r2SCAN meta-GGA run on ScFeAl (space group Cmcm) finished: average vacancy-set energy = 2.20 eV
HSE06 hybrid DFT run on Ag2CdGeS4 (space group Pmn21) finished: calculated Eg^dir = 1.79 eV, calculated energy gap including spin-orbit interaction = 1.78 eV; vs measured: Ag2CdGeS4 (orthorhombic, Pna2_1, Pna21): band gap = 2.32 eV; Ag2CdGeS4 (Pna21): band gap = 2.32 eV (UV/vis/NIR diffuse reflectance)
r2SCAN meta-GGA run on LaHfN2 (space group R-3m) finished: V/N = 14.3 Å³ per atom
G0W0@r2SCAN (with r2SCAN's spin-orbit coupling added) run on trigonal Y2O2S finished: calculated smallest direct gap from G0W0 with spin-orbit coupling = 4.97 eV, calculated Eg,dir − Eg (G0W0+SOC) = 0.10 eV
r2SCAN meta-GGA run on Zn2SnSiP4 (space group I-4) finished: bulk modulus K = 82 GPa
r2SCAN meta-GGA run on V3Co (space group Fm-3m) finished: V/N = 12.4 Å³ per atom
r2SCAN meta-GGA run on YVO4 (space group I41/amd), neutral V vacancy, V-rich finished: formation energy = 13.72 eV
r2SCAN+rVV10 run on RhPd5 (space group P4/mmm) finished: E_f = 0.03 eV atom⁻¹
r2SCAN meta-GGA run on TaAg8Ge7Si8P24 (space group Cm) finished: E_f = -0.08 eV atom⁻¹
r2SCAN, harmonic run on HfZrC (space group Imma) finished: minimum optical phonon frequency at q = 0 (r2SCAN, imaginary given as negative) = 126 1/cm, r2SCAN maximum zone-center phonon frequency without the nonanalytic correction = 642 1/cm, ω_min at cell-doubling q-points (r2SCAN, negative if imaginary) = 63 1/cm, softest unstable phonon frequency calculated with the r2SCAN functional (negative, or 0 if there is none) = 0 1/cm, maximum phonon frequency (r2SCAN) = 642 1/cm, mean phonon wavenumber at the r²SCAN level = 295 1/cm
r2SCAN+rVV10 run on Ag8In7RhTe8Se8 (space group C2) finished: bulk modulus K = 40 GPa
r2SCAN+rVV10 run on PdGeS3 (space group C2/m) finished: net spin moment = 0.00 μ_B/atom
r2SCAN meta-GGA run on YHf3 (space group Pm-3m) finished: E_f = 0.24 eV atom⁻¹
HISS run on CuCd2GaSe4 (space group I-42m) finished: band gap calculated with HISS = 1.78 eV, calculated smallest vertical gap relative to the band gap Eg, both from HISS = 0.00 eV
r2SCAN meta-GGA run on Sc3Cu4Ga4(121) surface (space group Immm) finished: workfunction = 4.21 eV
r2SCAN meta-GGA run on AuZn5 (space group P-62m) finished: proportion of the equilibrium crystal habit covered by {0001} faces = 25.4 %
NEVPT2 run on chalcopyrite MgSiP2 finished: Co²⁺ ⁴A_2 → ⁴T_1(F) transition energy = 0.92 eV, Co²⁺ ⁴A_2 → ⁴T_1(P) transition energy = 2.42 eV
r2SCAN+rVV10 run on YIr2In7(103) surface (space group I4/mmm) finished: surface energy γ = 1.19 J/m2
r2SCAN+rVV10 run on CuIn2Se4(101) surface (space group I-4) finished: surface energy γ = 0.51 J/m2
r2SCAN meta-GGA run on Ge(TeO3)2 (space group P21/c) finished: ρ = 5.10 g/cm^3, energy relative to competing phases = -13 meV per atom, cohesion energy = 4.14 eV atom⁻¹
r2SCAN0 run on Ba23Sr8PdO32 (space group Pmmm), nonmagnetic calculation finished: calculated band gap = 3.23 eV
r2SCAN meta-GGA run on ScZr3Co2 (space group Cmme) finished: V/N = 18.6 Å³ per atom
r2SCAN meta-GGA run on monoclinic Lu2O3 (space group C2/m) finished: net spin moment = 0.00 μ_B/atom
HSE06+D3 run on BaSb2F12 (space group P-1) finished: net spin moment = 0.00 μ_B/atom